Formula; Symmetry; Case; experiment; Method; Remark; Result
lanthanum fluoride sulfide; R-3m, no. 166; -; -; B1WC; doubtful: it includes the strain energy of another functional's geometry; total energy with respect to the P4/nmm structure 120.5 meV/atom
Na3LiCl2I2; C2, no. 5; -; -; r²SCAN; -; electron band mass 0.40 m_0
zinc-blende ZnSe; -; (110) biaxial strain, ε = +2%; unstrained ZnSe (zinc blende, F-43m): highest zone-centre phonon = 205 cm⁻¹ (powder, 300 K, Raman scattering); GGA-PBEsol; without LO-TO splitting; highest Γ-point phonon frequency 203 cm^-1
LiScC; F-43m, no. 216; uniaxial strain ∥ [111]: +2%; -; r²SCAN; -; "unit-cell parameter a 5.332 Å; volumetric mass density 2.801 g/cm^3; average nearest-neighbour interatomic distance 2.294 Å; minimum distance from Li to its nearest neighbors 2.291 Å; largest Li–ligand distance in the first coordination shell 2.361 Å; mean transverse strain ε_trans -0.608 %"
Ga3Al2PAs4; R3m, no. 160; using the In3Al2PAs4 cell parameters; -; r²SCAN; without LO-TO splitting; highest Γ-point phonon frequency 331 cm^-1
InSbCl6; P312, no. 149; -; -; BEEF-vdW; -; bulk modulus B0 13 GPa
MgSc2In; Fm-3m, no. 225; -; -; r²SCAN; -; "λep 0.165; electron mean free path at 300 K 7.939 nm"
tetraindium triselenide; R-3m, no. 166; -; -; r2SCAN+SOC; -; average DOS within approximately ±0.2 eV of the Fermi level 0.397 states/eV per atom
MgCd2ZnS4; R3m, no. 160; -; -; r2SCAN+D4; -; "wavenumber of the lowest-lying optical phonon at the Brillouin zone centre (negative if imaginary) 33.27 cm^-1; mean clamped-ion dielectric constant 5.015; n∞ (orientational average) 2.240"
CaSnTe2; P4/mmm, no. 123; -; -; MS-PBEl; doubtful: the gap is so narrow that the bands may be inverted; hole effective mass (harmonic mean over directions) 0.037 m_0
RbK4CuO2S; P4/mmm; -; -; HSE; -; calculated E_gap 2.7 eV
Sr2Fe2OS2H2; I4/mmm, no. 139; using the Sr2Fe2OS2F2 cell parameters; -; MACE-MPA-0 (machine-learned potential); -; wavenumber of the lowest-lying optical phonon at the Brillouin zone centre (negative if imaginary) 70.88 cm^-1
LaIn2BiTe4; P2/m, no. 10; -; -; SevenNet-l3i5 (machine-learned potential); -; bulk modulus B0 21 GPa
YCoZnAl2; I4mm, no. 107; -; -; MACE-MPA-0 (machine-learned potential); doubtful: it relaxed to a cell whose proportions differ from the given one's by over 8%; bulk modulus B0 87 GPa
K2Li2ZrTe4; C222, no. 21; -; -; r²SCAN; -; "unit-cell parameter a 6.579 Å; b 14.55 Å; cell length c 6.566 Å; volumetric mass density 3.666 g/cm^3; average nearest-neighbour interatomic distance 2.993 Å"
CdHe2SnF6; Fm-3m, no. 225; -; -; GGA-PBEsol; -; static relative permittivity 5